Task: estimate the LDA result for monoclinic Mo3TaS6Se2 [Pm, No. 6] (remark: doubtful).
Answer: electronic DOS in a window of about ±0.4 eV centered on the Fermi energy 0.251 states/eV per atom

Task: estimate the PBE+D3(BJ)+SOC result for cubic CsI [Fm-3m, No. 225].
Answer: electron effective mass m* 0.33 m_0
In experiments on CsI (CsCl type, Pm-3m), the electron mass is 0.42 m_e (band mass, not polaron mass).

Q: What does LDA give for trigonal Au2Cd2O5 [P-3m1, No. 164]?
A: The electronic DOS in a window of about ±0.2 eV centered on the Fermi energy is 0.573 states/eV per atom.

Q: What does SCAN give for rock-salt SnSb [Fm-3m] (+0.5% uniaxial strain along [001])?
A: The cell volume per atom is 28.8 Å³/atom.
In the lab, unstrained SnSb (Fm-3m) shows a volume of 28.79 Å³/atom (diffraction).

Q: What does PBEsol+D3(BJ) give for SnSSe [P2/m] (+3% uniaxial strain along [001], other dimensions held)?
A: The calculated band-gap energy is 0.51 eV.
When SnSSe (alloy, P-3m1) is measured, the band gap is 1.59 eV (nanostructure, diffuse reflectance).

Task: estimate the PBE0 result for cubic TiSrO3 [Pm-3m, No. 221] ((110) biaxial strain, ε = +1%).
Answer: calculated band-gap energy 3.90 eV
When unstrained TiSrO3 (Pm-3m) is measured, the band gap is 3.2 eV (bulk).

Q: What does PBE give for orthorhombic Cd4PbSe5 [Imm2, No. 44] ((010) biaxial strain, ε = +0.75%)?
A: The m_h* (harmonic average over directions) is 2.040 m_0, the strain energy E_s is 0.408 meV/atom and the average in-plane stress (tensile positive) is 0.366 GPa.

Task: estimate the SevenNet-0 (machine-learned potential) result for trigonal CdMgNF [P3m1, No. 156].
Answer: cell volume per atom 15.8 Å³/atom

Q: What does PBE give for In2GaAlO6 [R3]?
A: The m_h* (harmonic average over directions) is 1.900 m_0.

Q: What does HSE06 give for KTlAl2H8 [Cmmm]?
A: The calculated band-gap energy is 2.14 eV.

Task: estimate the GW (G₀W₀@PBE) result for anatase-type SnO2 [I41/amd].
Answer: calculated band-gap energy 2.69 eV
As measured, SnO2 (phase not stated) has a band gap of 3.6 eV (macroscopic bulk).

Task: estimate the PBE result for rocksalt VC [Fm-3m, No. 225].
Answer: density of states at the Fermi energy 0.577 states/eV per atom and mean Fermi velocity ⟨v_F⟩ 4.610 10⁵ m/s

Q: What does PET-OMat-S (machine-learned potential) give for tetragonal Ga2Co3Fe3C [P4mm, No. 99] (remark: without LO-TO splitting)?
A: The highest phonon wavenumber at q = 0 (without LO–TO splitting) is 652 cm-1.

Q: What does SevenNet-0 (machine-learned potential) give for Sc2LaAlO6 [R3]?
A: The lowest zone-center optical phonon frequency (negative if imaginary) is 93.93 cm-1.

Q: What does r2SCAN give for monoclinic Sn2ZrHfS8 [C2/m, No. 12] (+1% uniaxial deformation along [010])?
A: The first-shell Zr bond distance (max.) is 2.616 Å and the mean strain normal to the load axis is -0.236 %.

Task: estimate the PET-MAD-S 1.6 (machine-learned potential) result for La2BiF2Cl [P4mm] (remark: doubtful: the cell is unstable against strain in DFT).
Answer: incompressibility 71 GPa

Q: What does PET-OMat-S (machine-learned potential) give for rhombohedral YSb3Te6 [R3m, No. 160] (remark: doubtful: it includes the strain energy of another functional's geometry)?
A: The formation energy from the elements is -0.42 eV per atom.

Task: estimate the HSE06@PBE result for monoclinic Cd2MgSeTe2 [Cm, No. 8] (-1.5% uniaxial deformation along [010]).
Answer: calculated band-gap energy 1.78 eV

Task: estimate the LDA result for trigonal Sc2Ge2Se5 [P-3m1, No. 164].
Answer: incompressibility 46 GPa

Task: estimate the PBEsol result for AlMoB MAB phase [Cmcm, No. 63] (at 5 gigapascals).
Answer: electronic DOS in a window of about ±0.2 eV centered on the Fermi energy 0.233 states/eV per atom

Task: estimate the LDA result for trigonal GaInAl2O6 [P-3m1, No. 164] (+2.25% axial strain along [0001] at fixed cross-section).
Answer: axial stress under uniaxial loading (tensile positive) 7.832 GPa

Task: estimate the r2SCAN result for hexagonal SiO2 [P6_422, No. 181] (+4.5% uniaxial deformation along [1-100]).
Answer: axial stress under uniaxial loading (tensile positive) 6.423 GPa

Q: What does rVV10 give for Pb2Ge2Se3Te3 [Cm]?
A: The min. Te–1NN distance is 2.801 Å and the first-shell Te bond distance (max.) is 3.721 Å.

Task: estimate the PBE+D3(BJ) result for HgCd2S2Se [P3m1] (on the lattice of HgZn2S2Se).
Answer: calculated minimum direct band gap 0.377 eV

Task: estimate the CHGNet 0.3.0 (machine-learned potential) result for lambda-MnO2 (remark: not the ground state).
Answer: incompressibility 66 GPa
When MnO2 (pyrolusite, P42/mnm) is measured, the bulk modulus is 260 GPa (isothermal).

Task: estimate the r2SCAN result for rhombohedral Al3Sc4N7 [R-3m, No. 166] ((0001) biaxial strain, ε = -4.5%).
Answer: m_h* (harmonic average over directions) 0.525 m_0, strain energy E_s 81.05 meV/atom and average in-plane stress (tensile positive) -30.63 GPa

Q: What does GFN1-xTB (tight binding) give for orthorhombic SiGeC14 [Imm2, No. 44] ((001) biaxial strain, ε = +1.5%)?
A: The calculated minimum direct band gap is 2.958 eV.

Task: estimate the PBEsol result for orthorhombic Hf3PbSe8 [Cmmm, No. 65] (+0.75% uniaxial deformation along [010]).
Answer: electronic DOS in a window of about ±0.4 eV centered on the Fermi energy 0.431 states/eV per atom, strain energy E_s 0.444 meV/atom and axial stress under uniaxial loading (tensile positive) 0.741 GPa

Q: What does PET-MAD-S 1.6 (machine-learned potential) give for monoclinic Al2GaScN4 [Pm, No. 6] ((001) biaxial strain, ε = +0.8%)?
A: The cell volume per atom is 11.7 Å³/atom.

Task: estimate the PBE result for a two-dimensional crystal of InS.
Answer: E_vac − E_VBM 6.35 eV

Task: estimate the Stillinger-Weber (force field) result for trigonal HgCd5Te6 [P3m1, No. 156].
Answer: elastic constant C44 17.17 GPa

Q: What does PBE+U give for orthorhombic VHgTl4O5 [Cmcm, No. 63]?
A: The cell volume per atom is 19.5 Å³/atom.